First-principles data

| formula | symmetry | case | method | remark | result | lab value |
|---|---|---|---|---|---|---|
| ordered InP0.2As0.8 | I-4 | uniaxially strained by -2% along [100] | GFN1-xTB (tight binding) | - | cell volume per atom 27.6 Å³ per atom | - |
| AuSbO2 | R-3m | - | DFT (PBEsol) | - | cell volume per atom 17.0 Å³ per atom | - |
| InAlO3 | R3m | - | DFT (PBE) | without LO-TO splitting | highest Γ-point phonon frequency 632 cm-1 | - |
| Cu2MgHfS4 | P-3m1 | - | DFT (PBE) | - | cell volume per atom 21.3 Å³ per atom | - |
| TiSnO4 | I41md | in the GeTiO4 lattice | DFT (PBE) | - | lowest ω_opt(Γ) (< 0 if imaginary) -106.3 cm-1; average high-frequency dielectric constant 5.555 | - |
| Cu2NCl | C2 | - | DFT (PBE) | - | density of states N(E) averaged over approximately E_F ± 0.2 eV 0.437 states/eV per atom; Fermi-surface average of v_F 3.629 10⁵ m/s | - |
| PbSi5Ge6 | P3m1 | uniaxially strained by +1.5% along [0001] | r2SCAN meta-GGA | - | density of states N(E) averaged over approximately E_F ± 0.4 eV 0.119 states/eV per atom; energy relative to the unstrained structure 2.187 meV atom⁻¹; applied uniaxial stress (σ > 0 for tension) 2.194 GPa | - |
| GeBi4Te7 | P-3m1 | +4.5% shear strain between [1-100] and [0001] | rev-vdW-DF2 | - | energy relative to the unstrained structure 6.852 meV atom⁻¹; tangential stress 1.490 GPa | - |
| ordered GaP0.25As0.75 | I-42m | - | HSE06@PBE | - | calculated E_gap 1.21 eV | GaP0.25As0.75 (alloy, F-43m): band gap 1.72 eV (film, photoluminescence) |
| L12 Ru3Nb | - | -1.6% isotropic strain within the (001) plane | CHGNet 0.3.0 (machine-learned potential) | - | cell volume per atom 15.0 Å³ per atom | - |
| SnGeSi2O8 | Pm | - | rigid-ion Morse (force field) | - | lowest ω_opt(Γ) (< 0 if imaginary) -99.94 cm-1 | - |
| VTaO5 | I4mm | - | optB88-vdW | - | cell volume per atom 17.3 Å³ per atom | VTaO5 (Pnma): volume 16.19 Å³/atom (diffraction) |